Simulation summary

Bi2Si3O9 (P63/m, No. 176), -1.5% biaxial strain in the (10-10) plane by DFT (PBEsol) -> directional harmonic mean hole mass ⟨1/mh*⟩⁻¹ 1.723 m_e, E(ε) − E(0) 3.088 meV atom⁻¹, average in-plane stress (σxx + σyy)/2 (tensile > 0) -2.103 GPa
delafossite ScCuO2 (R-3m, No. 166), +4.5% biaxial strain in the (0001) plane, other dimensions held by hybrid DFT (HSE06) -> calculated band gap 3.66 eV; vs expt.: unstrained ScCuO2 (3-layer polytype, R-3m): optical gap 3.88 eV (powder, UV-vis absorption spectra)
AgTeS2 (Pmn21, No. 31), at 3 GPa by r2SCAN+D3(BJ)-ATM -> V/N 22.3 Å³/atom
PuPt2 (Fd-3m, No. 227) by PET-OMat-S (machine-learned potential) -> V/N 19.1 Å³/atom; vs expt.: volume 18.53 Å³/atom (diffraction)
Sc2SnTe (I-42d, No. 122) by DFT (r2SCAN) -> V/N 35.8 Å³/atom
C6H6BIO2 (P-1, No. 2) by MS-B86bl -> calculated minimum direct energy gap 3.739 eV
SrMnSn3 (Pm-3m, No. 221) by DFT (r2SCAN) (remark: not the ground state) -> mass density 5.956 g/cm^3, average nearest-neighbor distance 2.805 Å, a 5.180 Å, average distance from the Sn site to its 2 nearest neighbors 2.590 Å
ruthenium tetroxide (RuO4) (C2/c, No. 15), -1% biaxial strain in the (100) plane by SCAN -> calculated minimum direct energy gap 2.600 eV